Simulation summary

compound  symmetry  system  theory  remark  result  experiment
GeSi<sub>5</sub>C<sub>5</sub>Sn  P3m1  -0.5% equibiaxial strain in (0001)  PBE  -  out-of-plane strain ε<sub>⊥</sub> for the (0001) orientation 0.197 %  -
Al<sub>2</sub>TaNbO<sub>8</sub>  Pnc2  +0.75% equibiaxial strain in (100)  MACE-MPA-0 (machine-learned potential)  -  volume 10 Å³ per atom  -
In<sub>2</sub>TeS  Fmmm  +3.6% [100]/[010] shear strain  LDA  -  E<sub>strained</sub> − E<sub>unstrained</sub> 0.663 meV atom⁻¹; shearing stress (τ) 0.237 GPa  -
WHfO<sub>4</sub>  Cmmm  fixed WRuO<sub>4</sub> cell  PBE  -  avg. NN distance r<sub>NN</sub> 1.981 angstrom; Hf-site bond length averaged over the 6 nearest neighbours 2.030 angstrom  -
SnSeTe  -  sheet  PBEsol  -  DOS near E<sub>F</sub> (about ±0.2 eV) 0.686 states/eV per atom  -
Ta<sub>2</sub>SiSe<sub>2</sub>  -  sheet  LDA  -  DOS near E<sub>F</sub> (about ±0.2 eV) 0.335 states/eV per atom  -
CuCrSiO4  Pnma  -  r2SCAN  -  net spin moment 0.4 μB per atom  -
TaNbW<sub>2</sub>Mo<sub>2</sub>  Amm2  +0.8% equibiaxial strain in (100)  MACE-MPA-0 (machine-learned potential)  -  E<sub>strained</sub> − E<sub>unstrained</sub> 3.662 meV atom⁻¹; average in-plane stress (tensile positive) 4.351 GPa  -
Heusler MnPd2Ge  Fm-3m  +3% biaxial strain in the (001) plane  CHGNet 0.3.0 (machine-learned potential)  -  volume 15 Å³ per atom  -
PbSnSe<sub>2</sub>  R-3m  -  PBE  -  theoretical density 6.979 g/cm^3; avg. NN distance r<sub>NN</sub> 3.049 angstrom; unit-cell parameter a 4.333 angstrom; unit-cell edge length c 21.24 angstrom; Se-site bond length averaged over the 6 nearest neighbours 3.065 angstrom  -
chromium dihydride (CrH<sub>2</sub>)  Fm-3m  -  LDA  not the ground state  DOS near E<sub>F</sub> (about ±0.2 eV) 0.643 states/eV per atom; mean magnitude of the group velocity on the Fermi surface 3.356 10⁵ m/s; maximum spin magnetic moment on a single atom 0.000 Bohr magnetons  -
HfZrSi<sub>2</sub>  P2<sub>1</sub>/c  -1.5% [001] uniaxial strain  PBEsol  -  unit-cell parameter a 6.471 angstrom; unit-cell edge length b 6.915 angstrom; unit-cell edge length c 6.356 angstrom; theoretical density 8.022 g/cm^3; avg. NN distance r<sub>NN</sub> 2.557 angstrom; shortest Hf–X distance (X in the first shell) 2.686 angstrom  -
Rb<sub>2</sub>ScAgBr<sub>6</sub>  P4/mmm  P4/mmm configuration, 67% heteroatomic pairs  PBEsol  doubtful: it includes the strain energy of another functional's geometry  total energy with respect to the Fm-3m-ordered phase 17.66 meV atom⁻¹  -
Mg4SnSe4Te  R3m  -  PBE  -  computed electronic band gap 0.5 eV  -
Pb<sub>2</sub>ZrNbO<sub>6</sub>  P4mm  (001)-plane biaxial strain: +2.4%, cell clamped out of plane  r2SCAN  -  avg. NN distance r<sub>NN</sub> 2.105 angstrom; shortest Pb–X distance (X in the first shell) 2.551 angstrom; maximum first-shell bond length around lead 2.551 angstrom  -
YScSi2O7  C2  +0.75% biaxial strain in the (001) plane  LDA  -  CBM effective mass 1.95 m_0  -
Ru<sub>3</sub>IrO<sub>8</sub>  C2/m  (001)-plane biaxial strain: +1.5%, cell clamped out of plane  PBEsol  -  DOS near E<sub>F</sub> (about ±0.4 eV) 0.567 states/eV per atom; E<sub>strained</sub> − E<sub>unstrained</sub> 8.973 meV atom⁻¹; average in-plane stress (tensile positive) 9.527 GPa  -
Ba<sub>2</sub>BiTaO<sub>6</sub>  Amm2  -  MACE-MPA-0 (machine-learned potential)  -  lowest zone-center optical phonon frequency (negative if imaginary) 13.78 cm⁻¹  -
CrFeBr<sub>6</sub>  -  sheet, +0.8% in-plane biaxial strain  rSCAN  not the ground state  CBM depth below vacuum 6.0 eV  -
Mn<sub>2</sub>OsC<sub>2</sub>  P4/mbm  -  PBE  -  unit-cell parameter a 5.235 angstrom; unit-cell edge length c 3.620 angstrom  -
Ti<sub>2</sub>NiZn  P4/mmm  -  MACE-MPA-0 (machine-learned potential)  -  VRH shear modulus G 33.12 GPa; Young's modulus (Voigt–Reuss–Hill average) 91.30 GPa; elastic modulus C<sub>11</sub> 148.6 GPa; elastic modulus C<sub>12</sub> 118.9 GPa; elastic modulus C<sub>13</sub> 111.6 GPa; elastic modulus C<sub>33</sub> 143.4 GPa  -
AuHgPb<sub>8</sub>  C222  (010)-plane biaxial strain: +3%, cell clamped out of plane  PBE  doubtful  total density of states (TDOS) at E<sub>F</sub> 0.509 states/eV per atom; E<sub>strained</sub> − E<sub>unstrained</sub> 12.05 meV atom⁻¹  -
MgTl<sub>2</sub>CrF<sub>7</sub>  Ima2  -  r2SCAN  -  maximum spin magnetic moment on a single atom 2.870 Bohr magnetons  -
Li<sub>3</sub>LaBi<sub>2</sub>  P-3m1  -2% equibiaxial strain in (0001)  PET-OMat-S (machine-learned potential)  -  E<sub>strained</sub> − E<sub>unstrained</sub> 5.219 meV atom⁻¹; average in-plane stress (tensile positive) -1.686 GPa  -
Ga<sub>2</sub>SeS  R3m  -  r2SCAN+D3(BJ)  -  computed minimum direct energy gap 1.754 eV  -
tetragonal rutile tin dioxide  -  -  LDA  -  volume 12 Å³ per atom  volume = 11.92 Å³/atom (diffraction)
R8 silicon  R-3  -  PBE  -  volume 18 Å³ per atom  Si (Fd-3m): volume = 20.02 Å³/atom (diffraction)
SbFeCTe  Pmn2<sub>1</sub>  fixed RuFeCTe cell  PBEsol  -  net spin moment 0.0 μB per atom  -
NiRu<sub>3</sub>Si<sub>8</sub>  Pm-3m  -  PBE  -  theoretical density 5.484 g/cm^3; avg. NN distance r<sub>NN</sub> 2.364 angstrom; unit-cell parameter a 5.621 angstrom; Ru-site bond length averaged over the 8 nearest neighbours 2.471 angstrom  -
FeCo<sub>2</sub>NiAl<sub>8</sub>  P4/mmm  at 4 GPa  MACE-MPA-0 (machine-learned potential)  -  volume 15 Å³ per atom  -
InGa<sub>3</sub>N<sub>4</sub>  Amm2  (010)-plane biaxial strain: -1.5%, cell clamped out of plane  GFN1-xTB (tight binding)  -  E<sub>strained</sub> − E<sub>unstrained</sub> 4.284 meV atom⁻¹; average in-plane stress (tensile positive) -3.459 GPa  -
germanium telluride (GeTe)  Ibam  -  LDA  -  volume 34 Å³ per atom  GeTe (Fm-3m): volume = 27.27 Å³/atom (diffraction)